Computed values

Q: What does SevenNet-l3i5 (machine-learned potential) give for cubic Co6FeMn (#225) (lattice fixed to that of MnFePd6)?
A: The Hill-averaged shear modulus GH is 31.32 GPa, the Hill-averaged Young's modulus is 81.78 GPa, the second-order elastic constant C11 is 97.33 GPa, the second-order elastic constant C12 is 56.41 GPa, the second-order elastic constant C44 is 41.67 GPa and the isotropic Poisson ratio (VRH) is 0.305.

Task: estimate the PET-OMat-S (machine-learned potential) result for rock-salt GeS (Fm-3m).
Answer: Hill-averaged shear modulus GH 37.45 GPa, Hill-averaged Young's modulus 93.93 GPa, second-order elastic constant C11 160.1 GPa, second-order elastic constant C12 15.48 GPa, second-order elastic constant C44 23.31 GPa and isotropic Poisson ratio (VRH) 0.254

Q: What does MACE-MPA-0 (machine-learned potential) give for RuWO5 (P4/nmm) (remark: doubtful: it relaxed to a cell whose proportions differ from the given one's by over 8%)?
A: The Hill-averaged shear modulus GH is 39.10 GPa, the Hill-averaged Young's modulus is 102.2 GPa, the ω_max(Γ) of the simulation cell is 1013 1/cm, the relative energy vs. I4mm ordering is -70.25 meV atom⁻¹ and the isotropic Poisson ratio (VRH) is 0.307.

Task: estimate the PET-OMAD-S (machine-learned potential) result for rhombohedral ordered Mg0.75Zn0.25O (#166).
Answer: Hill-averaged shear modulus GH 105.8 GPa, Hill-averaged Young's modulus 263.6 GPa and energy difference ΔE with respect to the Pm-3m phase 6.22 meV atom⁻¹

Q: What does EAM (force field) give for orthorhombic Fe2Ni9Pt (#65)?
A: The Hill-averaged shear modulus GH is 72.40 GPa, the Hill-averaged Young's modulus is 191.4 GPa, the isotropic Poisson ratio (VRH) is 0.322, the longitudinal acoustic velocity (polycrystalline average) is 5.151 km s⁻¹, the speed of sound (shear waves, polycrystal) is 2.638 km s⁻¹ and the elastic Debye temperature θD is 394.3 K.

Q: What does DFT-PBEsol give for CuPt-ordered In0.5Ga0.5As?
A: The Hill-averaged shear modulus GH is 31.72 GPa, the Hill-averaged Young's modulus is 81.04 GPa, the second-order elastic constant C11 is 105.8 GPa, the second-order elastic constant C12 is 40.05 GPa, the second-order elastic constant C13 is 33.13 GPa and the second-order elastic constant C33 is 121.8 GPa.

Task: estimate the PET-OMat-S (machine-learned potential) result for rhombohedral Ge2HfV (#166).
Answer: Hill-averaged shear modulus GH 33.01 GPa, Hill-averaged Young's modulus 91.35 GPa, second-order elastic constant C11 175.1 GPa, second-order elastic constant C12 87.85 GPa, second-order elastic constant C13 125.1 GPa and second-order elastic constant C33 152.9 GPa

Q: What does PET-OMAD-S (machine-learned potential) give for cubic AuPt7 (#225)?
A: The Hill-averaged shear modulus GH is 41.05 GPa, the Hill-averaged Young's modulus is 116.6 GPa, the second-order elastic constant C11 is 280.0 GPa, the second-order elastic constant C12 is 227.3 GPa and the second-order elastic constant C44 is 55.27 GPa.

Task: estimate the optB88-vdW result for rhombohedral S3Sb2 (#166).
Answer: Hill-averaged shear modulus GH 26.21 GPa, Hill-averaged Young's modulus 64.97 GPa, second-order elastic constant C11 98.38 GPa, second-order elastic constant C12 27.50 GPa and second-order elastic constant C13 24.71 GPa

Q: What does PET-OMat-S (machine-learned potential) give for ScGaY2N4 (P-42m)?
A: The Hill-averaged shear modulus GH is 42.75 GPa, the Hill-averaged Young's modulus is 114.8 GPa, the second-order elastic constant C11 is 167.5 GPa, the second-order elastic constant C12 is 104.5 GPa, the second-order elastic constant C13 is 101.2 GPa and the second-order elastic constant C33 is 151.3 GPa.

Q: What does PET-OMat-S (machine-learned potential) give for cubic Na (#229)?
A: The Hill-averaged shear modulus GH is 2.63 GPa, the Hill-averaged Young's modulus is 7.10 GPa, the second-order elastic constant C11 is 8.94 GPa, the second-order elastic constant C12 is 7.43 GPa, the second-order elastic constant C44 is 5.63 GPa and the isotropic Poisson ratio (VRH) is 0.351.
In the lab, it shows a shear modulus of 2.1 GPa (Voigt-Reuss-Hill average of measured elastic constants), a Young's modulus of 6.8 GPa (bcc), a C11 of 7.6 GPa (single crystal), a C12 of 6.47 GPa (bcc, single crystal, 299 K), a C44 of 4 GPa (single crystal) and a Poisson's ratio of 0.34 (bcc, 298 K).

Q: What does SevenNet-0 (machine-learned potential) give for orthorhombic HfO6SnTe2Zr2 (#42)?
A: The Hill-averaged shear modulus GH is 10.48 GPa and the Hill-averaged Young's modulus is 28.01 GPa.

Q: What does Tersoff (force field) give for wurtzite Si0.5Ge0.5 (#186)?
A: The Hill-averaged shear modulus GH is 56.95 GPa, the Hill-averaged Young's modulus is 140.1 GPa and the energy difference ΔE with respect to the Cm phase is 1.35 meV atom⁻¹.

Task: estimate the PET-OMAD-S (machine-learned potential) result for rhombohedral AlBi2Sc (#166).
Answer: Hill-averaged shear modulus GH 21.57 GPa, Hill-averaged Young's modulus 57.51 GPa, second-order elastic constant C11 79.87 GPa, second-order elastic constant C12 39.80 GPa, second-order elastic constant C13 49.67 GPa and second-order elastic constant C33 78.62 GPa

Q: What does PET-OMAD-S (machine-learned potential) give for tetragonal As2Ca2Zn (#139) (remark: doubtful: the cell is unstable against strain in DFT)?
A: The Hill-averaged shear modulus GH is 12.10 GPa, the Hill-averaged Young's modulus is 32.77 GPa, the second-order elastic constant C11 is 73.33 GPa, the second-order elastic constant C12 is 34.35 GPa, the second-order elastic constant C13 is 8.00 GPa and the second-order elastic constant C33 is 90.17 GPa.

Task: estimate the DFT-r2SCAN result for tetragonal Cr2O4Zn (#141).
Answer: Hill-averaged shear modulus GH 77.58 GPa, Hill-averaged Young's modulus 206.1 GPa, largest local magnetic moment (spin contribution) 2.406 μ_B, isotropic Poisson ratio (VRH) 0.328 and longitudinal acoustic velocity (polycrystalline average) 7.506 km s⁻¹

Q: What does PET-MAD-S 1.6 (machine-learned potential) give for tetragonal Cl2CuLi (#123)?
A: The Hill-averaged shear modulus GH is 17.33 GPa, the Hill-averaged Young's modulus is 46.70 GPa, the second-order elastic constant C11 is 75.95 GPa, the second-order elastic constant C12 is 41.65 GPa, the second-order elastic constant C13 is 39.22 GPa and the second-order elastic constant C33 is 68.72 GPa.

Task: estimate the PET-MAD-S 1.6 (machine-learned potential) result for Rb2CaZnF6 (P4/mmm).
Answer: Hill-averaged shear modulus GH 31.59 GPa, Hill-averaged Young's modulus 81.10 GPa, second-order elastic constant C11 118.4 GPa, second-order elastic constant C12 30.73 GPa, second-order elastic constant C13 34.59 GPa and second-order elastic constant C33 126.6 GPa

Task: estimate the SevenNet-0 (machine-learned potential) result for orthorhombic CoCu2Ni (#44).
Answer: Hill-averaged shear modulus GH 54.74 GPa, Hill-averaged Young's modulus 146.9 GPa, isotropic Poisson ratio (VRH) 0.342, longitudinal acoustic velocity (polycrystalline average) 5.033 km s⁻¹, speed of sound (shear waves, polycrystal) 2.468 km s⁻¹ and elastic Debye temperature θD 367.7 K

Q: What does MACE-MPA-0 (machine-learned potential) give for tetragonal AgCuS4Tl2 (#82)?
A: The Hill-averaged shear modulus GH is 14.19 GPa, the Hill-averaged Young's modulus is 38.71 GPa, the second-order elastic constant C11 is 59.29 GPa, the second-order elastic constant C12 is 42.10 GPa, the second-order elastic constant C13 is 42.25 GPa and the second-order elastic constant C33 is 55.62 GPa.

Q: What does DFT (LDA) give for Hg2Zn2S3Se (P3m1)?
A: The Hill-averaged shear modulus GH is 22.16 GPa, the Hill-averaged Young's modulus is 60.03 GPa, the second-order elastic constant C11 is 91.97 GPa, the second-order elastic constant C12 is 52.87 GPa, the second-order elastic constant C13 is 50.41 GPa and the second-order elastic constant C33 is 134.0 GPa.

Task: estimate the PET-OMat-S (machine-learned potential) result for cubic Au7Pt (#225).
Answer: Hill-averaged shear modulus GH 15.92 GPa, Hill-averaged Young's modulus 46.13 GPa, second-order elastic constant C11 160.6 GPa, second-order elastic constant C12 144.7 GPa, second-order elastic constant C44 25.29 GPa and isotropic Poisson ratio (VRH) 0.449

Task: estimate the SevenNet-l3i5 (machine-learned potential) result for tetragonal GaN3Sc2 (#139).
Answer: Hill-averaged shear modulus GH 119.7 GPa, Hill-averaged Young's modulus 299.1 GPa, second-order elastic constant C11 358.7 GPa, second-order elastic constant C12 85.00 GPa, second-order elastic constant C13 144.6 GPa and second-order elastic constant C33 330.0 GPa

Q: What does EAM (force field) give for rhombohedral Cu2NiPt (#160)?
A: The Hill-averaged shear modulus GH is 47.73 GPa, the Hill-averaged Young's modulus is 128.8 GPa, the second-order elastic constant C11 is 224.3 GPa, the second-order elastic constant C12 is 113.6 GPa, the second-order elastic constant C13 is 90.26 GPa and the second-order elastic constant C33 is 240.5 GPa.

Task: estimate the DFT-PBE result for trigonal CdHgTe3Zn (#156).
Answer: Hill-averaged shear modulus GH 14.75 GPa, Hill-averaged Young's modulus 39.01 GPa, second-order elastic constant C11 58.29 GPa, second-order elastic constant C12 26.20 GPa, second-order elastic constant C13 23.47 GPa and second-order elastic constant C33 67.08 GPa

Q: What does DFT-PBE give for Pb2SnS3 (P-3m1)?
A: The Hill-averaged shear modulus GH is 30.63 GPa, the Hill-averaged Young's modulus is 77.03 GPa, the second-order elastic constant C11 is 91.33 GPa, the second-order elastic constant C12 is 27.68 GPa, the second-order elastic constant C13 is 39.45 GPa and the second-order elastic constant C33 is 80.07 GPa.

Task: estimate the DFT (LDA) result for tetragonal ordered In0.5Al0.5Sb (#115).
Answer: Hill-averaged shear modulus GH 25.59 GPa, Hill-averaged Young's modulus 65.81 GPa, second-order elastic constant C11 90.98 GPa, second-order elastic constant C12 24.11 GPa and second-order elastic constant C13 39.63 GPa

Task: estimate the PET-OMat-S (machine-learned potential) result for wurtzite CdSe (#186).
Answer: Hill-averaged shear modulus GH 15.83 GPa, Hill-averaged Young's modulus 42.53 GPa, second-order elastic constant C11 67.70 GPa, second-order elastic constant C12 37.60 GPa, second-order elastic constant C13 30.32 GPa and second-order elastic constant C33 74.53 GPa
Experimentally, it has a shear modulus of 15 GPa (polycrystal, 298 K), a Young's modulus of 42 GPa, a C11 of 74.1 GPa, a C12 of 45.2 GPa, a C13 of 39.26 GPa (single crystal, 300 K) and a C33 of 84.5 GPa (at room temperature, on a single crystal).

Task: estimate the MACE-MPA-0+D3(BJ) (machine-learned potential) result for cubic Ba2O6TiZr (#225).
Answer: Hill-averaged shear modulus GH 94.20 GPa, Hill-averaged Young's modulus 236.3 GPa, second-order elastic constant C11 285.8 GPa, second-order elastic constant C12 97.67 GPa and second-order elastic constant C44 94.28 GPa

Q: What does PET-OMAD-S (machine-learned potential) give for tetragonal LaMg4Si3 (#123)?
A: The Hill-averaged shear modulus GH is 31.74 GPa, the Hill-averaged Young's modulus is 80.96 GPa, the second-order elastic constant C11 is 103.9 GPa, the second-order elastic constant C12 is 32.85 GPa, the second-order elastic constant C13 is 44.35 GPa and the second-order elastic constant C33 is 89.92 GPa.

Q: What does MACE-MPA-0 (machine-learned potential) give for orthorhombic CaO4Zn3 (#38)?
A: The Hill-averaged shear modulus GH is 25.85 GPa, the Hill-averaged Young's modulus is 71.71 GPa, the isotropic Poisson ratio (VRH) is 0.387, the longitudinal acoustic velocity (polycrystalline average) is 5.559 km s⁻¹, the speed of sound (shear waves, polycrystal) is 2.386 km s⁻¹ and the elastic Debye temperature θD is 335.3 K.

Task: estimate the PET-MAD-S 1.6 (machine-learned potential) result for tetragonal MoO8Sr2W (#82).
Answer: Hill-averaged shear modulus GH 33.25 GPa, Hill-averaged Young's modulus 86.84 GPa, second-order elastic constant C11 123.0 GPa, second-order elastic constant C12 65.17 GPa, second-order elastic constant C13 48.86 GPa and second-order elastic constant C33 105.2 GPa